Computed values

r2SCAN run on Ru4NiAl5 (space group C2/m, monoclinic), -1.5% uniaxial strain along [010] finished: volume per atom = 12.9 A^3/atom
HSE06 run on MnCo2Ge (space group Fm-3m, cubic), +1.5% biaxial strain in the (001) plane finished: volume per atom = 12.1 A^3/atom
PBEsol run on MgZr2Mo (space group P4/mmm, tetragonal), +0.75% uniaxial strain along [001] finished: volume per atom = 20.0 A^3/atom
r2SCAN run on CsK2RhO2 (space group I4/mmm, tetragonal), +3% biaxial strain in the (001) plane finished: volume per atom = 24.6 A^3/atom
PET-OMat-S (machine-learned potential) run on Ti2FePd9 (space group P4/mmm, tetragonal) finished: volume per atom = 15.0 A^3/atom
r2SCAN run on TiVFeCo (space group F-43m, cubic) finished: volume per atom = 12.6 A^3/atom
r²SCAN+rVV10 run on Rh7Ag (space group Fm-3m, cubic), -1.2% biaxial strain in the (001) plane finished: volume per atom = 13.8 A^3/atom
r2SCAN run on chalcopyrite AgInS2, -1.5% uniaxial strain along [110] finished: volume per atom = 24.5 A^3/atom; vs experiment: unstrained AgInS2 (I-42d): volume 24.16 Å³/atom (diffraction)
PBEsol run on UNiCu4 (space group F-43m, cubic) finished: volume per atom = 13.3 A^3/atom
PBEsol run on IrPdNi4Ge4Si2 (space group I4mm, tetragonal), +0.8% biaxial strain in the (100) plane finished: volume per atom = 13.7 A^3/atom
rVV10 run on C7H8O2Te (space group P-1), -1.5% uniaxial strain along [010] finished: volume per atom = 10.5 A^3/atom
MACE-MPA-0 (machine-learned potential) run on Sc2GeTe (space group P3m1, trigonal) finished: volume per atom = 23.7 A^3/atom
PBEsol run on V3IrRh (space group I4mm, tetragonal) finished: volume per atom = 13.4 A^3/atom
SevenNet-0+D3(BJ) (machine-learned potential) run on Sr2ZnO3 (space group P-3m1) finished: volume per atom = 14.4 A^3/atom
r2SCAN run on Ta2Ir (space group I4/mmm), -1% uniaxial strain along [001] finished: volume per atom = 16.8 A^3/atom
r2SCAN run on La2CuO4 (space group Cmce, orthorhombic), +3% uniaxial strain along [010] finished: volume per atom = 13.8 A^3/atom; vs experiment: unstrained La2CuO4 (Cmce): volume 13.63 Å³/atom (diffraction)
HSE06 run on CdPtSn (space group F-43m, cubic) finished: volume per atom = 21.7 A^3/atom
PET-MAD-S 1.6 (machine-learned potential) run on TiAgAl3 (space group P3m1, trigonal), at 5 GPa finished: volume per atom = 17.0 A^3/atom
MACE-MPA-0 (machine-learned potential) run on WCo4Al (space group F-43m, cubic) finished: volume per atom = 11.6 A^3/atom
PBEsol run on SrCaPd2O6 (space group Amm2, orthorhombic), -1.6% uniaxial strain along [010] finished: volume per atom = 11.6 A^3/atom
r2SCAN run on La3AuN3 (space group P4/mmm), +1.5% uniaxial strain along [100] finished: volume per atom = 18.6 A^3/atom
PBEsol run on CaCd2P2 (space group P-3m1, trigonal), -1% biaxial strain in the (0001) plane finished: volume per atom = 21.4 A^3/atom; vs experiment: unstrained CaCd2P2 (P-3m1): volume 22.28 Å³/atom (diffraction)
LDA run on Fe4PtPd (space group F-43m, cubic), -1% uniaxial strain along [001] finished: volume per atom = 11.8 A^3/atom
MACE-MPA-0 (machine-learned potential) run on Sc3Ti5N8 (space group R-3m), -2% uniaxial strain along [1-100] finished: volume per atom = 10.1 A^3/atom
rVV10 run on CS2 (space group C2/c, monoclinic) finished: volume per atom = 25.4 A^3/atom
PET-OMAD-S (machine-learned potential) run on PbMgSSe (space group R3m, rhombohedral), at 4 GPa finished: volume per atom = 21.4 A^3/atom
r²SCAN+D3(BJ) run on Nb3Te2 (space group I4/mmm), +0.75% uniaxial strain along [110] finished: volume per atom = 22.3 A^3/atom
r2SCAN run on LuY5Bi6 (space group C2/m, monoclinic) finished: volume per atom = 31.3 A^3/atom
PBE+U run on MnCo3Ge2O8 (space group Imma, orthorhombic) finished: volume per atom = 11.1 A^3/atom
rev-vdW-DF2 run on Bi3S3O2 (space group I4/mmm), at 1 GPa finished: volume per atom = 20.5 A^3/atom; vs experiment: Bi3S3O2 (I4/mmm) at ambient pressure: volume 20.31 Å³/atom (diffraction)
SevenNet-0+D3(BJ) (machine-learned potential) run on AgZn2GaS2Se2 (space group Cm) finished: volume per atom = 22.1 A^3/atom
r²SCAN+SOC run on TiW2 (space group P63/mmc) finished: volume per atom = 17.2 A^3/atom